Computed values

Crystal & Symmetry & System & Method & Theoretical band gap [eV] & experimental value \\
\hline
cubic GaB26As27 & F-43m, no. 216 & - & hybrid DFT (HSE06) & 1.7 & - \\
AgPN2 & I-42d & - & hybrid DFT (HSE06) & 3.4 & - \\
tetragonal ordered ZnSe0.5S0.5 & P-4m2, no. 115 & - & hybrid DFT (HSE06) & 2.7 & - \\
trigonal Hf32CuC28S8 & P3m1, no. 156 & - & DFT-PBEsol & 0.0 & - \\
rhombohedral RaB2O4 & R3c, no. 161 & - & hybrid DFT (HSE06) & 6.2 & - \\
cubic Tl3TaS4 & I-43m, no. 217 & - & hybrid DFT (HSE06) & 3.3 & band gap 2.6 eV \\
tetragonal ZnNiMnO4 & P4122, no. 91 & - & r2SCAN+U & 1.4 & - \\
monoclinic YCu2ScTe2Se2 & P21/m, no. 11 & - & hybrid DFT (HSE06) & 1.1 & - \\
monoclinic ordered Zr0.5Ti0.5Se2 & P2/m, no. 10 & - & hybrid DFT (HSE06) & 0.4 & - \\
monoclinic Ba3Ta2S6 & Pm, no. 6 & spin polarization neglected & r2SCAN+rVV10 & 0.0 & - \\
cubic MgS2O7 & Pa-3, no. 205 & - & DD-RSH-CAM & 11.1 & - \\
tetragonal V2O5 & P4mm, no. 99 & - & hybrid DFT (HSE06) & 2.5 & V2O5 (Pmmn): band gap 2.06 eV (powder, diffuse reflectance) \\
triclinic Ca12CoMn3Zr16O48 & P1, no. 1 & - & hybrid DFT (HSE06) & 4.2 & - \\
rhombohedral SrGa2Br6 & R3, no. 146 & - & G0W0 with spin-orbit coupling & 5.4 & - \\
monoclinic Be3Ga2Si6O18 & C2, no. 5 & - & DFT (r2SCAN) & 5.4 & - \\
trigonal Hf2Tl3BBi2 & P-3m1, no. 164 & - & r2SCAN+rVV10 & 0.0 & - \\